Simulation summary

orthorhombic CaHfO3 in Pnma, temperature: 300, mass of: Hf, mass: 69.7; Boltzmann equation in r²SCAN, with Hf's mass set to 69.7; mean lattice thermal conductivity at 300 K by the Boltzmann equation in r2SCAN, with one element's mass changed 5.69 W/(m K); lattice thermal conductivity in its best direction at 300 K by the Boltzmann equation in r2SCAN, with one element's mass changed 5.98 W/(m K); lattice thermal conductivity in its worst direction at 300 K by the Boltzmann equation in r2SCAN, with one element's mass changed 5.20 W/(m K); ratio of the best direction's lattice thermal conductivity to the worst's at 300 K by the Boltzmann equation in r2SCAN, with one element's mass changed 1.15; mean lattice thermal conductivity with one isotope of each element at 300 K by the Boltzmann equation in r2SCAN, with one element's mass changed 5.74 W/(m K); mean width of the phonons, as a share of their frequency, at 300 K by the Boltzmann equation in r2SCAN, with one element's mass changed 2.25 %
Sb2AsTe in R-3m; DFT-r2SCAN; formation energy 0.06 eV per atom
Ti2MnBe in Fm-3m; DFT-r2SCAN; resistivity at 300 K of a square wire 8 nm wide in r2SCAN, with any correction for spin-orbit coupling 48.5 μΩ cm; Drude lifetime of the electrons at 300 K in r2SCAN, with any correction for spin-orbit coupling 16.1 fs; phonon-limited resistivity at 77 K by Ziman's formula in r2SCAN, with any correction for spin-orbit coupling 2.56 μΩ cm; plasma energy in r2SCAN, with any correction for spin-orbit coupling 3.32 eV; rise of the phonon-limited resistivity with temperature at 300 K in r2SCAN, with any correction for spin-orbit coupling 0.406 % per K; ratio of the highest to the lowest resistivity by direction 1.00
InCr3Re2Se8 in R-3m; DFT-r2SCAN; shear modulus 29 GPa; Young's modulus 77 GPa
chalcopyrite MgSiAs2 in I-42d; HSE06+D3; theoretical least direct gap 1.68 eV; theoretical band gap with spin-orbit coupling 1.64 eV; density 3.74 g/cm³; energy above competing phases -5 meV/atom; vs measured: band gap 1.83 eV
Hf3C2N in Immm; DFT-r2SCAN; density 13.02 g/cm³; energy above competing phases -8 meV/atom; cohesive energy 8.00 eV/atom; states at Fermi level 0.17 per eV per atom
Fe2Co5Ge in Pbam; DFT-r2SCAN; formation energy -0.06 eV per atom
Na3TeF in Pm-3m; r²SCAN+rVV10; bulk modulus 35 GPa
ordered Mg0.8Cd0.2Se in P3m1; phonons at Γ and the response to a field (r²SCAN+rVV10); static permittivity, as AMSET was given it 7.2; polar phonon's effective energy 37 meV
Ba3Zn2P4 in C2/m; DFT-r2SCAN; free path beyond which half of the heat is carried at 300 K by the Boltzmann equation in r2SCAN 31.9 nm; share of the heat-carrying phonons' scattering that is by four-phonon collisions at 300 K by the Boltzmann equation in r2SCAN 6.5 %
LiHgPO4 in P-42_1m; DFT-r2SCAN; shear modulus 30 GPa; Young's modulus 80 GPa
chalcopyrite AgAlS2 in I-42d; PBEsol, with HSE06's band energies; acoustic phonons' share of the electrons' resistance, to the nearest 5% 5 %; momentum relaxation time of electrons 44 fs; electron mobility from full matrix elements, along the best axis 320 cm²/(V s); size of the Seebeck coefficient with 10¹⁸ electrons per cm³, by that model 280 μV/K; electrons' density-of-states mass on HSE06's bands 0.24 mₑ; electron mobility in the basal plane, where the crystal is tetragonal, trigonal or hexagonal 300 cm²/(V s)
Zr3Ru in I-42m, spin-orbit: if heavy; anisotropic Eliashberg theory in r²SCAN; superconducting temperature by anisotropic Eliashberg theory in r2SCAN, with any correction for spin-orbit coupling 10.0 K
DyVO4 in I41/amd, (100) surface; r²SCAN+rVV10 (remark: 4f levels left out); ionization energy 7.60 eV
o'-P2O5; r²SCAN+rVV10; shear modulus 44 GPa; Young's modulus 101 GPa; vs measured: P2O5 (amorphous): shear modulus 12.1 GPa, Young's modulus 31.1 GPa
ordered Mg0.25Hg0.25Zn0.5O in I-42m, temperature: 300; DFT-HSE06; lattice thermal conductivity in its best direction at 300 K by the Boltzmann equation in HSE06 6.79 W/(m K); mean lattice thermal conductivity with one isotope of each element at 300 K by the Boltzmann equation in HSE06 6.27 W/(m K); share of the heat-carrying phonons' scattering that is by four-phonon collisions at 300 K by the Boltzmann equation in HSE06 22.0 %; free path beyond which half of the heat is carried at 300 K by the Boltzmann equation in HSE06 47.1 nm; lattice thermal conductivity along a at 300 K by the Boltzmann equation in HSE06 6.79 W/(m K); lattice thermal conductivity along b at 300 K by the Boltzmann equation in HSE06 6.79 W/(m K)
Hf3Cu4Si4 in Immm; DFT-r2SCAN; formation energy -0.54 eV per atom
Hf4TaC4 in I4/m; DFT-r2SCAN; bulk modulus 219 GPa
FeCo2 in I4/mmm; DFT-r2SCAN; volume 11.2 Å³ per atom
La4SnTe3 in I4/mmm; DFT-r2SCAN; phonon-limited resistivity at 300 K along the best direction in r2SCAN 27.67 μΩ cm
Ti2NbBi in P42/mmc, (102) surface; DFT (LDA); work function 4.10 eV
Na5Pd2Tl5 in C2/m, (20-1) facet; DFT-r2SCAN (remark: perhaps lowered by a distortion); surface energy 0.22 J/m²
Ni3Cu4Zn in C2/m; DFT-r2SCAN (remark: the magnetic order is undecided); magnetic moment 0.00 μB per atom
Sc3Ir2 in P-3m1; r²SCAN+rVV10; magnetic moment 0.00 μB per atom
CaNi5 in P6/mmm; r²SCAN+rVV10; bulk modulus 144 GPa
pyrite-type MgTe2 in Pa-3, (100) surface; DFT-r2SCAN; ionization energy 5.28 eV
CaLaZn10 in P6/mmm, spin-orbit: if heavy; DFT-r2SCAN; resistivity at 300 K of a square wire 8 nm wide in r2SCAN, with any correction for spin-orbit coupling 22.8 μΩ cm
Al2GeTe in P-4m2; HSEsol; volume 26.2 Å³ per atom
La3Cu2 in I4/mmm; DFT-r2SCAN; volume 27.1 Å³ per atom
ScAlO3 in R-3; DFT-r2SCAN; electronic permittivity 3.84; lowest optical vibration at Γ 238 cm⁻¹; highest vibration at Γ, with the longitudinal shift 803 cm⁻¹; mean frequency of the polar vibrations 352 cm⁻¹
4H-SnS2 in P63mc; HSE06+D3; formation energy -0.52 eV per atom; vs measured: SnS2 (P-3m1): formation enthalpy -167 kJ/mol, or -0.577 eV/atom (298 K)
ullmannite-type IrSbSe; DFT-r2SCAN; shear modulus 90 GPa; Young's modulus 223 GPa